Calculated properties

Formula & Space group & System & Functional & Remark & Result & experiment \\
\hline
La$_2$Pd$_3$ZnGe$_4$ & P-4m2 & neutral point defect Zn$_{i}$, supercell of 30 atoms & BEEF-vdW & - & density of states within about 0.4 eV of the Fermi level 0.395 states/eV per atom & - \\
La4Si3 & I-43d & - & DFT (PBEsol) & - & density of states within about 0.4 eV of the Fermi level 0.648 states/eV per atom & - \\
Mg$_{12}$PtIn$_3$ & P4/mmm & point defect Cd$_{In}$ (site 2 of 2), 1 of 6 replaced & SevenNet-l3i5 (machine-learned potential) & - & substitution energy 0.07 eV & - \\
In$_3$PAs$_2$(100) surface & Imm2 & film thickness 4.3 Å & r2SCAN meta-GGA & - & mean distance to the nearest neighbour 2.533 Å; distance between the film's outermost nuclei 2.777 Å; shortest distance between two atoms 2.488 Å & - \\
L12 AuCu$_3$ & - & point defect Ni$_{Au}$, 1 of 8 replaced & DFT (PBEsol) & - & density of states within about 0.4 eV of the Fermi level 0.300 states/eV per atom & - \\
TaCrB4 & P6/mmm & Ti substituting for Cr, 1 in 4 & PBEsol+SOC & - & density of states within about 0.4 eV of the Fermi level 0.375 states/eV per atom; net spin moment of the cell 4.746 μB; largest spin moment on one atom 1.587 μB; largest orbital moment on one atom, in size 0.005 μB & - \\
Sc3GaN4 & C2/m & neutral N vacancy (next to 1 Ga and 5 Sc), 32-atom cell, from the pure elements & HSE06 hybrid DFT & doubtful: it includes the strain energy of another functional's geometry & formation energy 3.70 eV & - \\
Zr$_{10}$FeSb$_5$ & C2 & point defect Hf$_{Zr}$ (6-fold site), 1 of 20 replaced & r2SCAN meta-GGA & doubtful: it includes the strain energy of another functional's geometry & substitution energy 0.27 eV & - \\
LaBiO$_4$ & P2$_1$/c & - & SevenNet-l3i5 (machine-learned potential) & - & formation energy -2.00 eV/atom & - \\
FeSi$_2$ & Cmce & - & PBEsol+DMFT & - & largest lasting moment of a d shell in the paramagnet 0.000 μB; largest instantaneous moment of a d shell 1.553 μB & - \\
Ti$_3$Ir$_2$CuGaAl$_2$(010) surface & Amm2 & film thickness 18.6 Å & HSE06 hybrid DFT & - & work function 4.48 eV & - \\
WMoPt$_4$ & P4/mmm & - & DFT (PBEsol) & - & elastic constant C33 453.8 GPa; elastic constant C44 120.2 GPa; Poisson's ratio (Hill average) 0.306; longitudinal speed of sound in a polycrystal 4.862 km/s; transverse speed of sound in a polycrystal 2.569 km/s; elastic Debye temperature 346.4 K & - \\
Y3Ag3Si2Ge & P31m & Sb substituting for Si, 1 in 6 & HSE06 hybrid DFT & doubtful: it includes the strain energy of another functional's geometry & substitution energy -0.30 eV & - \\
Ti$_2$MoAl(110) surface & P4/mmm & film thickness 9.1 Å & DFT (PBEsol) & - & work function 4.63 eV & - \\
LaNiIn & P-62m & - & GAM & - & density of states within about 0.2 eV of the Fermi level 0.855 states/eV per atom & - \\
LaAu$_2$Zn$_2$ & I4/mmm & - & HSE12s & - & density of states within about 0.4 eV of the Fermi level 0.471 states/eV per atom & - \\
CoPt$_2$(110) surface & I4/mmm & film thickness 3.8 Å & LDA+SOC & - & work function 5.70 eV & - \\
Cd$_4$ZnSe$_2$Te$_3$ & Imm2 & neutral point defect Vac$_{Cd}$ (site 3 of 4), relative to the pure elements, supercell of 30 atoms & N12 & doubtful: it includes the strain energy of another functional's geometry & formation energy 2.48 eV & - \\
Ti$_2$In$_5$ & P4/mbm & - & DFT (PBEsol) & - & lattice constant a 9.933 Å; lattice constant c 2.966 Å & a = 10.004, c = 2.998 Å (single crystal, X-ray diffraction) \\
Ba$_2$Ag$_2$S$_2$Se & P-1 & point defect I$_{S}$, 1 of 10 replaced & HSE06 hybrid DFT & - & theoretical widest gap near the Fermi level 1.707 eV; theoretical gap between filled and empty levels 0.000 eV & - \\
HfNb$_2$TiO$_8$ & Cmm2 & - & DFT (PBEsol) & - & magnetic moment 0.13 μB/atom & - \\
YPd$_2$ZnGa$_2$ & P-3m1 & - & rev-vdW-DF2 & doubtful: it includes the strain energy of another functional's geometry & formation energy -0.68 eV/atom & - \\
BaGa & R-3m & neutral point defect O$_{i}$, supercell of 28 atoms & MS0 & doubtful: the moment doesn't fit the electron count, so bands are partly filled on this k-mesh & net spin moment of the cell 1 μB; largest spin moment on one atom 0.011 μB & - \\
Bi$_2$Te$_3$ & R3m & - & DFT-LDA & doubtful: the gap is so narrow that the bands may be inverted & electron effective mass 0.08 m_e & Bi2Te3 (tetradymite, R-3m): electron mass 0.58 m_e (density-of-states) \\